ZrPt2S2Se4 (space group P3m1), +1.5% shear strain between [11-20] and [1-100]; HISS (remark: doubtful); theoretical minimum direct energy gap: 1.083 eV
K4SiCN4 (space group C2/m); HSE06; theoretical minimum direct energy gap: 2.385 eV
copper zinc aluminum selenide (Cu2ZnAl2Se5) (space group Cm); AM05; theoretical minimum direct energy gap: 0.640 eV
barium copper cadmium sulfide (Ba2Cu2Cd2S5) (space group C2/m), +2% uniaxial deformation along [001], cell otherwise fixed; HSE06; theoretical minimum direct energy gap: 2.145 eV; vs experiment: unstrained Ba2Cu2Cd2S5 (C2/m): band gap 2.21 eV (UV-vis diffuse reflectance)
cesium niobium chloride (CsNbCl6) (space group R-3), at a pressure of 4 GPa; DD-PBE0+SOC; theoretical minimum direct energy gap: 4.157 eV
SbNTe (space group P21/c); DD-RSH-CAM+SOC; theoretical minimum direct energy gap: 1.255 eV
gallium tin telluride (Ga2SnTe) (space group I-42d); evGW0@r²SCAN; theoretical minimum direct energy gap: 0.826 eV
Ca2InSbO6 (space group C2/m); HSE06; theoretical minimum direct energy gap: 4.014 eV; vs experiment: Ca2InSbO6 (P21/c): band gap 4.5 eV (powder, diffuse reflectance)
cadmium mercury zinc sulfide (Cd2HgZn3S6) (space group P3m1); HSEsol+SOC; theoretical minimum direct energy gap: 1.737 eV
Al2SSe2 (space group C2/m); HSE06; theoretical minimum direct energy gap: 2.041 eV
BaSiF6 (space group R-3m); r²SCAN; theoretical minimum direct energy gap: 8.792 eV
potassium sodium titanium telluride (K2Na2TiTe4) (space group C222), (100) in-plane biaxial strain of +1%; HSE06; theoretical minimum direct energy gap: 2.232 eV; E_strain: 0.347 meV per atom; mean in-plane normal stress in the tension-positive convention: 0.133 GPa